Calculated properties

Calculations on monoclinic BaCaGeS4 in #11 with DFT-PBEsol yield a cell volume per atom of 24.6 Å³/atom. With DFT-r2SCAN, we obtain for rhombohedral Co2Ni2RuSi10 in #160 (at 12 GPa) a cell volume per atom of 12.4 Å³/atom. With DFT-HSE06, we obtain for orthorhombic LaSSe2Yb in #36 (+2.25% uniaxial strain along [010]) a cell volume per atom of 25.9 Å³/atom. Calculations on Pb3Se4 in Pbam with MACE-MPA-0 (machine-learned potential) (remark: doubtful: it relaxed to a cell whose proportions differ from the given one's by over 8%) yield a cell volume per atom of 31.7 Å³/atom. With DFT-HSE06, we obtain for tetragonal americium oxychloride in #129 a cell volume per atom of 18.4 Å³/atom. As measured, it has a volume of 18.08 Å³/atom (diffraction). Calculations on triclinic Br5N2P in #1 with SCAN+rVV10 yield a cell volume per atom of 30.3 Å³/atom. Calculations on cubic Ge3Pu in #221 with DFT-HSE06 (remark: not the ground state) yield a cell volume per atom of 19.4 Å³/atom. With DFT-PBEsol, we obtain for hexagonal CaGe2Rh3 in #191 (-2% uniaxial strain along [0001]) a cell volume per atom of 16.7 Å³/atom. With DFT-PBEsol, we obtain for Pb6S2SeTe3 in C2/m a cell volume per atom of 29.7 Å³/atom. With DFT-PBEsol, we obtain for trigonal Al3Cd2 in #164 a cell volume per atom of 20.8 Å³/atom. Calculations on tetragonal Al4Mo3 in #139 with DFT-HSE06 yield a cell volume per atom of 15.1 Å³/atom. Calculations on kotulskite (palladium monotelluride) in #194 with MACE-MPA-0 (machine-learned potential) yield a cell volume per atom of 22.4 Å³/atom. When PdTe (P63/mmc) is measured, the volume is 21.17 Å³/atom (diffraction). Calculations on Ta2PtSiGe in I4/m with DFT-HSE06 yield a cell volume per atom of 15.4 Å³/atom. Calculations on monoclinic Au2CoPdSn4 in #12 with SevenNet-l3i5 (machine-learned potential) yield a cell volume per atom of 21.1 Å³/atom. With rVV10, we obtain for triclinic C14H16Cu2N8S4 in #2 (at 1 GPa) a cell volume per atom of 10.3 Å³/atom. Experimentally, C14H16Cu2N8S4 (P-1) at ambient pressure has a volume of 11.05 Å³/atom (100 K, diffraction). Calculations on tetragonal InTe2Ti in #123 with mBEEF yield a cell volume per atom of 27.4 Å³/atom.